Compound	Space group	Case	Method	Remark	Result	measured
rhombohedral ZrNbTiS₃Se₃	R3	-	rev-vdW-DF2	-	mean density of states in a window of roughly ±0.2 eV centred on EF 0.471 states/eV per atom	-
hexagonal ordered CsZnSb₀.₅P₀.₅	P6̄m2	50% unlike-species pairs, P6̄m2 ordering	GGA-PBEsol	-	formation energy from the elements -0.36 eV/atom	-
CsRbMgCrH6	P3m1	no spin	r²SCAN	-	a-axis length 6.238 Å; c lattice constant 4.992 Å; density 2.968 g/cm^3; average nearest-neighbor distance ⟨dNN⟩ 2.041 Å	-
hexagonal Co₅CuGe₃	P6₃/mcm	-	GGA-PBEsol	-	magnetic moment 0.21 μB/atom	-
SiH3Cl	Cmc21	-	TASK	-	electron effective mass 1.28 m0	-
tetragonal ordered Cs₀.₅K₀.₅TlSe₂	I4	-	GGA-PBEsol	-	mean atomic volume 30.6 Å³/atom	-
tetragonal AgLi₃Sr₄Te₄F₄	I4̄2m	-1% axial strain in the [110] direction	r²SCAN	-	average lateral strain 0.272 %	-
TaWCo3Al3	Pmm2	-	r²SCAN	doubtful; without LO-TO splitting	highest Γ-point phonon frequency 404 cm⁻¹	-
hexagonal In₃CoAu₃Pd₂	P6̄2m	under 5 GPa	DFT-LDA	-	magnetic moment 0.15 μB/atom	-
Ru2Mo2Si3Ge	P4mm	-	PET-OMat-S (machine-learned potential)	-	C44 65.94 GPa; Poisson's ratio (Voigt–Reuss–Hill average) 0.349; longitudinal sound speed in the polycrystalline material 6.022 km s⁻¹; polycrystalline transverse sound velocity 2.902 km s⁻¹; θD from elastic constants 406.0 K	-
monoclinic Ge₆Se₅Te	C2/m	+1% axial strain in the [010] direction	r²SCAN	-	a-axis length 17.63 Å; unit-cell parameter b 4.022 Å; c lattice constant 8.236 Å; density 5.588 g/cm^3; average nearest-neighbor distance ⟨dNN⟩ 2.687 Å; minimum first-shell distance around Ge 2.627 Å	-
orthorhombic Fe₂NiBa₂O₆	Cmce	-	PBE+U	-	calculated band gap on the k-point mesh, which may exceed the true gap (0 if below 0.1 eV) 0.00 eV	-
tetragonal ordered PbZnSe₀.₅Te₁.₅	P4̄m2	under 6 GPa	EV93	-	optical reflectance for 589 nm light 39.64 %; RI at 589 nm 4.055; extinction coefficient at 589 nm 1.149; RI at 193 nm 1.488; extinction coefficient at 193 nm 1.965	-
tetragonal Ni₆FeMn	P4/mmm	under 4 GPa	MEAM (force field)	-	mean atomic volume 11.0 Å³/atom	-
monoclinic ZnCu₂GeS₃Te	Cm	-	GGA-PBEsol	doubtful: the gap is so narrow that the bands may be crossed or inverted	calculated E_gap 0.08 eV	-
tetragonal NiPt₆Fe	P4/mmm	-	r2SCAN-L	doubtful: it includes the strain energy of another functional's geometry	formation energy from the elements -0.11 eV/atom	-
monoclinic AgMo₃O₈	C2/m	-	GGA-PBEsol	doubtful	c lattice constant 11.56 Å	-
tetragonal Pt₅Co₃	P4/mmm	-	HSE	-	magnetic moment 1.00 μB/atom	-
trigonal V₂WS₂Se₄	P3m1	FM spin arrangement	rev-vdW-DF2	-	magnetic moment 0.19 μB/atom	-
rhombohedral SnSrF₆	R3̄	-	HSE	-	calculated direct band gap 7.967 eV	-
monoclinic ordered GaScSe₁.₅Te₁.₅	P2/m	-	r²SCAN	-	mean density of states in a window of roughly ±0.2 eV centred on EF 0.174 states/eV per atom	-
orthorhombic Sn₄PdPtBa₂	Amm2	-	r²SCAN	-	mean atomic volume 27.7 Å³/atom	-
CsKSn2As2	P3m1	-	HSE	-	electron effective mass 0.12 m0	-
triclinic C₃₁H₁₆Br₂N₉	P1̄	under 1.5 GPa	rVV10	doubtful: the cell isn't fully relaxed	mean atomic volume 10.9 Å³/atom	C31H16Br2N9 (P-1) at ambient pressure: volume 12.22 Å³/atom (293 K, diffraction)